hcp Zr: calculated and measured properties

C33
- calculated, PET-MAD-S 1.6 (machine-learned potential): 156.3 GPa
- calculated, HSEsol: 187 GPa
- calculated, vdW-DF3-opt2: 170 GPa
- calculated, HSE06 hybrid DFT: 180 GPa
- calculated, SCAN: 165 GPa
- calculated, GGA-PBEsol: 172.7 GPa
- calculated, revPBE: 160 GPa
- calculated, r2SCAN meta-GGA: 169 GPa
- calculated, GGA-PBE: 164.6 GPa
- calculated, vdW-DF-cx: 174 GPa
- calculated, PBE0: 177 GPa
- calculated, revTPSS: 176 GPa
- calculated, rev-vdW-DF2: 169 GPa
- calculated, BEEF-vdW: 167 GPa
- expt.: 165.17 GPa (α (hcp), single crystal, 298 K, adiabatic)
- expt.: 164.8 GPa (single crystal, ultrasonic)
- expt.: 171.6 GPa (α, single crystal, 73 K)

Volume
- calculated, ADP (force field): 23.15 Å³/atom
- calculated, optB86b-vdW: 22.82 Å³/atom
- calculated, GGA-PBE: 23.39 Å³/atom
- calculated, TPSS: 23.04 Å³/atom
- calculated, GGA-PBEsol: 22.47 Å³/atom
- calculated, B3LYP: 24.05 Å³/atom
- calculated, r2SCAN+rVV10: 23.27 Å³/atom
- calculated, r2SCAN, at 300 K with vibrations: 23.64 Å³/atom
- calculated, RPBE: 23.97 Å³/atom
- calculated, WC: 22.53 Å³/atom
- calculated, PBE0: 23.55 Å³/atom
- calculated, PW91: 23.3 Å³/atom
- calculated, vdW-DF3-opt2: 22.78 Å³/atom
- calculated, DFT-LDA: 21.79 Å³/atom
- expt.: 23.28 Å³/atom (diffraction)

Superconducting temperature
- calculated, isotropic Eliashberg theory in r2SCAN: 1.4 K
- calculated, r2SCAN meta-GGA: 1.4 K
- calculated, r2SCAN, by McMillan's formula: 1.6 K
- calculated, anisotropic Eliashberg theory in r2SCAN: 1.4 K
- calculated, r2SCAN, by Allen and Dynes formula: 1.6 K
- expt.: 0.63 K
- expt.: 0.55 K (hexagonal, zero magnetic field)
- expt.: 0.546 K (natural isotopic composition)
- expt.: 0.54 K

C13
- calculated, r2SCAN meta-GGA: 63.5 GPa
- calculated, B3LYP: 63 GPa
- calculated, GGA-PBEsol: 72.54 GPa
- calculated, GGA-PBE: 66.1 GPa
- calculated, ADP (force field): 64.62 GPa
- calculated, MS2: 64.9 GPa
- calculated, HSE06 hybrid DFT: 61.5 GPa
- calculated, BEEF-vdW: 65.6 GPa
- calculated, revPBE+D3: 69.9 GPa
- calculated, optB88-vdW: 71 GPa
- calculated, revPBE: 62.7 GPa
- calculated, DFT-LDA: 80.9 GPa
- calculated, PBE0: 61.3 GPa
- calculated, HSEsol: 65.8 GPa
- expt.: 65 GPa (hexagonal, single crystal, 298 K)
- expt.: 65.4 GPa (hexagonal, single crystal, 298 K)

Grüneisen parameter at 300 K
- calculated, r2SCAN meta-GGA: 0.98
- calculated, GGA-PBE: 1.03
- calculated, GGA-PBEsol: 0.864
- calculated, PET-OMAD-S (machine-learned potential): 0.981
- expt.: 0.92 (hexagonal)
- expt.: 0.9 (hcp, 293 K)

Thermal expansion at 300 K
- calculated, GGA-PBEsol: 5.371 10⁻⁶/K
- calculated, PET-OMAD-S (machine-learned potential): 6.705 10⁻⁶/K
- calculated, GGA-PBE: 6.487 10⁻⁶/K
- calculated, r2SCAN meta-GGA: 6 10⁻⁶/K
- expt.: 5.85 10⁻⁶/K (298 K, commercial purity)